YAl2 (Fd-3m): theory against experiment

Density. Calculations give 3.92 g/cm³ with DFT (r2SCAN), 3.988 g/cm³ with DFT-PBEsol and 3.888 g/cm³ with DFT-PBE. In the lab it is 3.933 g/cm³ (X-ray density).

Formation energy. Calculations give -0.581 eV/atom with DFT (r2SCAN), -0.606 eV/atom with PBE0, -0.527 eV/atom with RPBE, -0.563 eV/atom with optB86b-vdW, -0.551 eV/atom with DFT-PBEsol, -0.547 eV/atom with PET-OMAD-S (machine-learned potential), -0.596 eV/atom with hybrid DFT (HSE06), -0.529 eV/atom with vdW-DF2, -0.6 eV/atom with RPA, on the r2SCAN structure, -0.585 eV/atom with PET-MAD (a learned potential that was trained on r2SCAN), at its own relaxed structure and not DFT's, -0.565 eV/atom with MS2, -0.581 eV/atom with r2SCAN+D4, -0.57 eV/atom with DFT (LDA) and -0.541 eV/atom with DFT-PBE. Measurements give -151 kJ/mol, or -0.523 eV/atom (formation enthalpy, 298 K), -160.4 kJ/mol, or -0.5542 eV/atom (formation enthalpy, Calvet calorimetry) and -160 kJ/mol, or -0.554 eV per atom (formation enthalpy, give or take 0.026, at 298 K, by high-temperature Calvet calorimetry).

Bulk modulus. Calculations give 88.7 GPa with r2SCAN0, 86.8 GPa with r2SCAN+rVV10, 87.65 GPa with DFT (LDA), 84.34 GPa with DFT-PBEsol, 71.6 GPa with PET-OMAD, Reuss's bound at 300 K, on a structure that the potential relaxed and DFT didn't, 82.8 GPa with vdW-DF3-opt2, 87.6 GPa with LAK, 85.2 GPa with MS2, 88.2 GPa with r2SCAN+D3, 85.9 GPa with PBE0, 79.97 GPa with DFT-PBE, 84.3 GPa with hybrid DFT (HSE06), 83 GPa with optB86b-vdW and 85.7 GPa with DFT (r2SCAN). Experiment gives 80 GPa.